First-principles data

Ca$_4$YS$_5$ (space group #139) | r2SCAN | bulk resistivity times mean free path along the axis where the product is largest: 293 ×10⁻¹⁶ Ω m²
LiSrP (space group #194) | r2SCAN | hole effective mass in the ab plane: 0.55 m_e | effective hole mass along the crystallographic c axis: 0.61 m_e
ZrMoO$_5$ (space group #15) | r2SCAN | band-gap shift per unit pressure: 23.5 meV/GPa | calculated derivative of the band gap with respect to ln V: -0.35 eV | calculated derivative of the smallest direct gap with respect to ln V: -0.33 eV | bulk modulus −V(∂P/∂V): 14.8 GPa
AuIn$_2$Se (space group #36) | r²SCAN+rVV10 | real part of the dielectric constant at a wavelength of 633 nm: 6.1 | imaginary part of the dielectric function at 633 nm: 18
YBiO$_3$ (space group #15) | r2SCAN | ΔH$_f$: -2.55 eV/atom
Ac2TiVS6 (space group P21/c) | r2SCAN | mean atomic spin moment of vanadium including its induced spin density: 2.87 μ_B
NaScSeS (space group #160) | r2SCAN | d$_{NN}$(Sc–S): 2.62 Å | d$_{NN}$(Sc–Se): 2.71 Å | d$_{NN}$(Na–S): 2.88 Å
Ti2NiIr2AuAl2 (space group P-4m2) | r2SCAN | d$_{NN}$(Ir–Al): 2.61 Å | d$_{NN}$(Ni–Al): 2.61 Å | d$_{NN}$(Ti–Ir): 2.61 Å | d$_{NN}$(Ti–Ni): 2.61 Å | d$_{NN}$(Au–Al): 2.76 Å
La$_6$CoIr$_2$Pd (space group #146) | r2SCAN | Im ε$_{inter}$ at ħω = 0.5 eV: 54 | Im ε$_{inter}$ at ħω = 0.75 eV: 38 | Im ε$_{inter}$ at ħω = 1 eV: 36 | Im ε$_{inter}$ at ħω = 1.25 eV: 27 | Im ε$_{inter}$ at ħω = 1.5 eV: 24 | Im ε$_{inter}$ at ħω = 2 eV: 16
BaVN$_2$ (space group #64) | r2SCAN | d$_{NN}$(V–N): 1.82 Å | d$_{NN}$(Ba–N): 2.75 Å
Ba$_2$Sn(OH)$_8$ (space group #14) | r2SCAN | m$_h$ at 9° to [001]: 8.2 m_e | hole mass along the b-axis: 9.9 m_e | m* of holes at 9° from the normal to (100): 25 m_e
In2Te2S (space group Imm2) | r²SCAN+rVV10 shifted to the HSE06 gap | calculated absorption threshold measured from the band-gap energy: 0.06 eV | E$_{onset}$ (direct absorption, α = 10/μm): 2.50 eV | α at 589 nm (direct transitions only): 2.7 per μm | ideal solar cell efficiency for a 0.5 μm thick absorber with direct absorption only: 23.9 %
K2NpIr3O12 (space group R-3m) | r2SCAN | μ_0M_s: 0.024 T | spin polarization P at the Fermi energy: -7 %
RbCaF$_3$ (space group #221) | HSE06 | calculated band gap E$_g$: 8.68 eV; vs expt.: band gap 10.9 eV
CaMnFeGe$_2$ (space group #119) | r2SCAN | density of electronic states at ε$_F$: 0.24 per eV per atom
Cs$_2$CoCl$_4$ (space group #62) | r²SCAN+U+rVV10 | magnetization M: 0.00 μB per atom
BaSn$_2$F$_6$ (space group #15) | r2SCAN | electron DOS mass m$_{de}$: 2.1 m_e | CB effective density of states at 300 K: 7.6e+19 cm⁻³ | energy separation between the two lowest conduction bands: 0.39 eV | hole effective mass: 1.8 m_e | hole density-of-states effective mass: 1.7 m_e | 300 K effective density of valence-band states N$_V$: 5.7e+19 cm⁻³
GaCrF$_3$ (space group #2) | HSE06 | calculated band gap E$_g$: 1.96 eV
Sr2NBr (space group P63/mmc) | r²SCAN+rVV10 | number of electrons in occupied 2p states per N atom: 4.9 | centre of gravity of the occupied N 2p states with respect to the top of the valence band: -0.32 eV | number of electrons in occupied 4p states per Br atom: 5.7 | centre of gravity of the occupied Br 4p states with respect to the top of the valence band: -4.19 eV
C$_{12}$H$_2$F$_8$N$_2$S$_4$ (space group #14) | r²SCAN+rVV10 | E$_{hull}$: 314 meV/atom | energy of cohesion: 4.99 eV/atom | ρ$_{calc}$: 2.13 g/cm^3
C24H36F3NO2 (space group P1) | r²SCAN+rVV10 | bulk modulus: 11 GPa
CaIr$_2$Zn$_4$ (space group #139) | r2SCAN | real part of the dielectric constant at a wavelength of 633 nm: -4.4 | imaginary part of the dielectric function at 633 nm: 7.8
MgHfNb2N4 (space group P2/m) | r2SCAN | ΔH$_f$: -1.42 eV/atom
Y$_3$BiO$_7$ (space group #2) | r2SCAN | ratio of bulk to shear moduli (K/G): 1.99 | compressional wave velocity: 6.27 km s⁻¹ | transverse speed of sound: 3.44 km s⁻¹ | Debye velocity: 3.84 km s⁻¹ | Θ$_D$: 476 K | lower limit of lattice thermal conductivity: 1.3 W/m-K